ordered Al0.8Ga0.2N [Immm] was studied in HSE06 hybrid DFT, where its calculated bandgap energy equals 4.56 eV. Within GGA-PBEsol, CoSi [Immm] (+2.25% shear strain between [010] and [001]) (remark: without LO-TO splitting) is found to have a maximum zone-center phonon frequency (no LO-TO splitting) of 522 1/cm. Experiment gives unstrained CoSi (P213) a highest zone-centre phonon of 420 cm⁻¹ (single crystal, infrared reflectivity). Within AM05, PtZnAgSb [F-43m] is found to have a cell volume per atom of 17.4 Å³/atom. Sr2IrRuFe2Ge4 [C222] was studied in HSE06 hybrid DFT (remark: doubtful: the cells may be in different spin or electronic states, so their differences needn't come from the stated change), where its spin polarisation near the Fermi level equals 24.27 %, its largest single-site spin moment (m_max) equals 3.203 Bohr magnetons and its enthalpy of mixing ΔH_mix from the I-4m2 end members SrRuFeGe2 and SrIrFeGe2 equals -10.30 meV per atom. Within GGA-PBEsol, B4AsP3 [P-43m] is found to have a calculated Vickers hardness (empirical relation) of 23.12 GPa, a polycrystalline longitudinal sound velocity of 10.03 km s⁻¹, a transverse wave speed cT in a polycrystalline solid of 6.487 km s⁻¹ and a Debye temperature (elastic) of 924.6 K. ordered CdS0.4Se0.4Te0.2 [R3m] was studied in HISS, where its calculated smallest direct gap equals 1.107 eV and its direction-averaged hole mass mh (harmonic mean) equals 0.346 m_0. PtCuAgSb [F-43m] was studied in GGA-PBEsol, where its near-Fermi-level density of states (DOS, window half-width ≈ 0.2 eV) equals 0.306 states/eV per atom and its average Fermi velocity equals 6.930 10⁵ m/s. Within PET-MAD-S 1.6 (machine-learned potential), Ra4BiP3H4 [R3m] is found to have a bulk elastic modulus of 29 GPa. Within PET-OMat-S (machine-learned potential), AlB4N4P [R3m] (shear strain of +3.6% between the [11-20] and [1-100] directions) is found to have a minimum optical phonon frequency ω_min at the Γ point (imaginary modes negative) of 150.7 1/cm. PdCuO2 [R-3m] was studied in r2SCAN meta-GGA, where its formation energy per atom equals -0.53 eV atom⁻¹. strontium zinc oxide [R-3m] was studied in vdW-DF3-opt1, where its cell volume per atom equals 18.4 Å³/atom. Measurements on SrZnO2 (Pnma) find a volume of 13.90 Å³/atom (diffraction). CuBi2F8 [C2/m] was studied in BLYP+U, where its largest single-site spin moment (m_max) equals 0.837 Bohr magnetons. Within r2SCAN+D3(BJ)-ATM, post-perovskite magnesium metagermanate [Cmcm] is found to have a static εr of 19.3. Measurements on MgGeO3 (Pbca) find a static permittivity of 6.8 (polycrystal, microwave dielectric measurement). Within r2SCAN meta-GGA, chalcopyrite CuGaTe2 [I-42d] (+1.5% uniaxial strain along [110]) is found to have a calculated smallest direct gap of 0.679 eV. As measured, unstrained CuGaTe2 (I-42d) has a band gap of 1.2 eV. Within r2SCAN meta-GGA, BaPtBiO6 [P312] is found to have an a of 5.445 Å, a c-axis lattice parameter of 5.763 Å, a volumetric mass density of 7.152 g/cm^3 and an average nearest-neighbor distance of 2.069 Å. Li2LaAlO4 [I-42m] was studied in r2SCAN+D3(BJ)-ATM, where its static εr equals 13.2.